First-principles data

We ran GGA-PBEsol on cubic HfSrO₃ [Pm-3m, no. 221] (-1.6% uniaxial strain parallel to [110]) and found that its calculated direct band gap is 3.927 eV. Measurements on HfSrO3 (Pnma) find a band gap of 6.1 eV (film, spectroscopic ellipsometry).

When Pd2Ge [P63/mmc] is calculated with PET-OMat-S (machine-learned potential), the enthalpy of formation is -0.41 eV/atom.

We ran PET-OMat-S (machine-learned potential) on FeSrNO₂ [P4/mmm, no. 123] and found that its polycrystalline shear modulus in the Voigt-Reuss-Hill approximation is 56.72 GPa, its Hill-averaged Young's modulus is 143.9 GPa, its stiffness matrix element C11 is 184.1 GPa, its stiffness matrix element C12 is 74.59 GPa, its stiffness matrix element C13 is 53.22 GPa and its stiffness matrix element C33 is 201.3 GPa.

We ran r²SCAN on GaIn₃Se₄ [I-42m, no. 121] (+1.5% uniaxial strain parallel to [001]) and found that its average volume per atom is 27.4 Å³/atom.

We ran GGA-PBEsol on Ir2AgCuAl12 [P3m1] (at 20 GPa) and found that its average volume per atom is 13.8 Å³/atom.

We ran GGA-PBEsol on Ba4HfO6 [R-3c] (+1.5% uniaxial strain along [0001]) and found that its energy difference ΔE with respect to the unstrained lattice is 2.049 meV per atom and its applied uniaxial stress (σ > 0 for tension) is 2.536 GPa.

When NbZrSiGe [Pmm2, no. 25] (external pressure of 12 GPa) is calculated with TPSS, the density of states within about 0.2 eV of the Fermi energy is 0.439 states/eV per atom.

When alpha-PbO [P4/nmm, no. 129] is calculated with vdW-DF-cx, the average volume per atom is 20.4 Å³/atom. Measurements on it find a volume of 19.63 Å³/atom (78 K, diffraction).

When Ga₂PSb [P-4m2, no. 115] is calculated with PBEsol+D3(BJ) (remark: without LO-TO splitting), the highest Γ-point phonon frequency is 341 1/cm.

We ran GGA-PBEsol on SbGaNP [Pm] (+1.5% uniaxial strain along [001], other dimensions held) and found that its calculated E_gap is 0.00 eV.

We ran PET-OMAD-S (machine-learned potential) on cubic HfO₂ [Fm-3m, no. 225] and found that its total energy with respect to the Pa-3 structure is -81.67 meV per atom.

We ran GGA-PBE on NiPt₂IrSi₄ [Pm, no. 6] (external pressure of 16 GPa) and found that its unit cell dimension a is 5.327 angstrom, its lattice parameter b is 3.430 angstrom, its unit-cell parameter c is 5.863 angstrom, its D_calc is 11.68 g/cc, its mean nearest-neighbour distance is 2.353 angstrom and its distance from platinum to the closest atom in its first coordination shell is 2.330 angstrom.

When NiAs-type MoN [P6₃/mmc, no. 194] (+0.75% uniaxial strain parallel to [1-100]) is calculated with GGA-PBEsol, the average volume per atom is 9.8 Å³/atom. In the lab, unstrained MoN (P63mc) shows a volume of 10.01 Å³/atom (diffraction).

We ran revPBE on MnFe3B4 [Pm] (remark: doubtful: it includes the strain energy of another functional's geometry) and found that its enthalpy of formation is -0.37 eV/atom.

We ran PET-OMAD-S (machine-learned potential) on In₂YBN₄ [I4/mmm, no. 139] and found that its lowest zone-center optical phonon frequency (negative if imaginary) is -504.7 1/cm.

When InScMn2O6 [P-3m1] (-1.2% biaxial strain in the (0001) plane) is calculated with GGA-PBEsol, the unit cell dimension a is 3.310 angstrom, the unit-cell parameter c is 11.64 angstrom, the D_calc is 5.495 g/cc, the mean nearest-neighbour distance is 1.957 angstrom, the distance from oxygen to the closest atom in its first coordination shell is 1.895 angstrom and the d_max from O to its first coordination shell is 1.926 angstrom.